Ti3O5, (001) film, about 10 Å thick, with V for the outermost Ti | GGA-PBEsol | E_vac − E_F 4.0 eV
niobium oxide diiodide (space group C2), Ta_Nb, 12.5% Ta-doped | r²SCAN+rVV10 | computed widest gap in the density of states around E_F 1.027 eV | computed E_gap (HOMO-LUMO) 1.027 eV; vs measured: NbOI2 (C2): optical gap 1.74 eV (nanostructure, 100 nm, optical absorption)
Sr₄Al₃GaSi₄H₄ (space group P3m1) | GGA-PBEsol | formation energy -0.5 eV atom⁻¹
indium bismuthide (space group P4/nmm), (0 0 1) face, 10.0-Å-thick slab | DFT-LDA (remark: doubtful) | DOS within ~0.2 eV of E_F 0.354 states/eV per atom